Calculated properties

YVCoAu (Amm2) by rSCAN => near-Fermi-level density of states (DOS, window half-width ≈ 0.2 eV) 0.637 states/eV per atom, average Fermi velocity 2.557 10⁵ m/s
Ti2ZrMoGe4 (C2/m) by DFT (PBE) => volume 18.0 Å³/atom
KLaSn2O6 (P4/mmm), +1.6% biaxial strain in the (001) plane by DFT (PBEsol) => computed min. direct gap 1.893 eV
TiAl (P-6m2), +2% biaxial strain in the (0001) plane, other dimensions held by LAK => near-Fermi-level density of states (DOS, window half-width ≈ 0.2 eV) 1.144 states/eV per atom, average Fermi velocity 3.182 10⁵ m/s, strain energy per atom 11.08 meV/atom, ⟨σ∥⟩ (tension positive) 5.125 GPa
HfVO4 (P21212) by r2SCAN meta-GGA => magnetic moment 0.17 μB/atom
AlScO3 (Pnma) by r2SCAN meta-GGA => volume 10.5 Å³/atom; vs experiment: volume 9.30 Å³/atom (293 K, diffraction)
InHgB2C2 (P-3m1) by MACE-MPA-0 (machine-learned potential) (remark: doubtful: it includes the strain energy of another functional's geometry) => formation energy 0.39 eV atom⁻¹
TaReS2Se2 (P-6m2) by PBE+D3(BJ) => formation energy -0.59 eV atom⁻¹
SnBi2Te4, 2D sheet by DFT-LDA => harmonic mean of the directional hole effective masses 0.183 m_0
Sr2MnBiO6 (Fm-3m) by PBE+U => magnetic moment 0.00 μB/atom
ZnCdCu2F8 (I422) by SevenNet-0 (machine-learned potential) => volume 12.0 Å³/atom
Mg5STe4 (R3m) by DFT (PBEsol) => effective mass of electrons 0.22 m_0
CaF2-type NiSi2, -2.25% uniaxial strain along [110], other dimensions held by MACE-MPA-0 (machine-learned potential) => wavenumber of the lowest-lying optical phonon at the Brillouin zone centre (negative if imaginary) 272.1 cm^-1
In3Ga5N8 (Pm) by vdW-DF-C09 => effective mass of electrons 0.10 m_0
HfSnGe2O8 (Cmmm) by DFT (PBEsol) => transverse sound velocity vt of the polycrystalline aggregate 3.893 km s⁻¹, θD from elastic constants 583.5 K
NaAg2PS4 (P-42c) by DFT-LDA => formation energy -0.44 eV atom⁻¹
W3MoSe12 (P4), at 1 GPa by GFN1-xTB (tight binding) => computed electronic band gap 0.38 eV
ScInN2 (R-3m), +1.2% biaxial strain in the (0001) plane by DFT (PBEsol) => volume 12.1 Å³/atom
InGaN2 (P3m1), -0.75% biaxial strain in the (0001) plane by HSE06@PBE => computed min. direct gap 1.480 eV; vs experiment: In0.5Ga0.5N (alloy, wurtzite, P63mc): band gap 1.75 eV (film, 295 K, optical absorption)
TiMo2CrB4 (Amm2) by DFT (PBE) => maximum first-shell Mo–neighbour separation r_max 2.413 Å
h-BN, -1% biaxial strain in the (0001) plane by GW (G₀W₀@LDA) => computed min. direct gap 5.057 eV; vs experiment: BN (hexagonal (layered), P63/mmc): smallest direct gap 6.42 eV (film, 300 K, photocurrent excitation spectroscopy)
CdGeN2 (R3m) by DFT (PBEsol) => near-Fermi-level density of states (DOS, window half-width ≈ 0.2 eV) 0.116 states/eV per atom
Al4P2AsSb (Cm), +3% uniaxial strain along [010] by PBE+D3 => effective mass of electrons 0.36 m_0
YSc3Ga3N7 (R3m) by DFT (PBEsol) => effective mass of electrons 0.35 m_0
HfTi3O8 (C2/m), -1.5% uniaxial strain along [001] by DFT (PBE) (remark: doubtful) => effective mass of electrons 0.95 m_0
Hg2SeTe (C2/m) by DFT-LDA => near-Fermi-level density of states (DOS, window half-width ≈ 0.2 eV) 0.430 states/eV per atom
BeSc2P2S (P-6m2) by HSE06 hybrid DFT => computed electronic band gap 1.20 eV
PtCu4Al2 (R3m), +1.6% uniaxial strain along [0001] by DFT (PBEsol) => near-Fermi-level density of states (DOS, window half-width ≈ 0.2 eV) 0.336 states/eV per atom, strain energy per atom 1.579 meV/atom, longitudinal stress in uniaxial tension (+) or compression (−) 2.734 GPa
AlN (P63/mmc), -0.75% uniaxial strain along [11-20] by PET-MAD-S 1.6 (machine-learned potential) => wavenumber of the lowest-lying optical phonon at the Brillouin zone centre (negative if imaginary) 199.1 cm^-1
Al4P3As (R3m), +4.5% shear strain between [0001] and [11-20] by DFT (PBE) => wavenumber of the lowest-lying optical phonon at the Brillouin zone centre (negative if imaginary) 67.57 cm^-1, ε∞ (isotropic average) 8.497, orientationally averaged refractive index in the long-wavelength limit 2.915
WS3 (P4/nmm) by GFN1-xTB (tight binding) (remark: doubtful: it relaxed to a cell whose proportions differ from the given one's by over 8%) => volume 26.8 Å³/atom
Sr2SbH (P4/mmm), on the lattice of Sr2SbF by DFT (PBEsol) (remark: doubtful) => near-Fermi-level density of states (DOS, window half-width ≈ 0.2 eV) 0.027 states/eV per atom